- Nb$_{3}$C$_{2}$ [R$\bar{3}$c, #167]: PBEsol K$_{0}$ 273 GPa
- RbTlPdF$_{3}$Br [Pm, #6]: DD-r2SCANH calculated smallest valence-to-conduction band gap at the same k-point 4.482 eV
- Na$_{3}$LiTe$_{2}$ [P$\bar{4}$m2, #115]: r²SCAN CBM effective mass 0.25 m0
- TiHfTaGe6 [P2]: HSE03 average volume per atom 16 A^3/atom
- Sc2S2Te [Immm]: HSE06 calculated smallest valence-to-conduction band gap at the same k-point 2.188 eV
- WSeCl$_{4}$ [P$\bar{1}$, #2]: HSE06+D3(BJ) K$_{0}$ 12 GPa
- PdPbBr6 [R-3m]: DD-r2SCANH calculated band gap 1.0 eV
- Ga$_{7}$Sb$_{5}$As$_{2}$ [R3m, #160], external pressure of 1 GPa: PET-OMAD-S+D3(BJ) (machine-learned potential) average volume per atom 25 A^3/atom
- Pb$_{2}$MgSSe$_{2}$ [Imm2, #44], uniaxial [100] strain of +0.75%: PBEsol (remark: doubtful) direction-averaged optical dielectric constant 13.70, n$_{∞}$ (orientational average) 3.702
- TiGe [Pnma, #62]: LDA near-Fermi-level density of states (DOS, window half-width ≈ 0.2 eV) 0.295 states/eV per atom
- Ga$_{5}$AlN$_{2}$P$_{4}$ [P3m1, #156]: r²SCAN (remark: without LO-TO splitting) highest-frequency Γ mode without LO–TO splitting 639 cm^-1
- HfTiAg [P4/nmm]: HSE03 average volume per atom 19 A^3/atom
- Ge5Si3 [P-4m2]: r²SCAN calculated band gap 0.6 eV
- BaSr$_{2}$In$_{4}$O$_{9}$ [R32, #155]: HSE06 calculated band gap 3.0 eV
- CsRbH$_{4}$P$_{2}$ [Pm, #6]: PBEsol CBM effective mass 0.72 m0
- ZnV2O6 [C2], -0.75% biaxial strain in the (100) plane: B3LYP calculated band gap 4.4 eV [experiment: unstrained ZnV2O6 (C2/m): band gap = 2.09 eV (powder, diffuse reflectance)]
- In$_{2}$Al$_{2}$AsSb$_{3}$ [P3m1, #156]: HSE06 calculated smallest valence-to-conduction band gap at the same k-point 0.393 eV
- MoGeO$_{2}$ [R$\bar{3}$m, #166]: HSE06 average volume per atom 12 A^3/atom
- RbAgS [P4/nmm, #129]: PBEsol K$_{0}$ 31 GPa
- Y$_{3}$Pt$_{2}$CuAl$_{3}$ [P$\bar{6}$2m, #189]: r²SCAN phonon contribution to the basal-plane electrical resistivity at 300 K 37.42 μΩ-cm, phonon contribution to the c-axis resistivity at 300 K 15.98 μΩ-cm, e-ph coupling constant 0.439, electronic mean free path at T = 300 K 5.739 nm
- Sr$_{2}$Pb [Fm$\bar{3}$m, #225]: HLE16 CBM effective mass 0.16 m0
- Pt$_{3}$In$_{4}$ [Cmmm, #65]: HSE06 near-Fermi-level density of states (DOS, window half-width ≈ 0.2 eV) 0.199 states/eV per atom
- LaRhP [P$\bar{6}$m2, #187]: PBEsol bulk resistivity at room temperature 72 μΩ-cm
- 1T-palladium diselenide [P$\bar{3}$m1, #164], external pressure of 1 GPa: LDA near-Fermi-level density of states (DOS, window half-width ≈ 0.2 eV) 0.415 states/eV per atom, Fermi velocity averaged over the Fermi surface 5.658 10⁵ m/s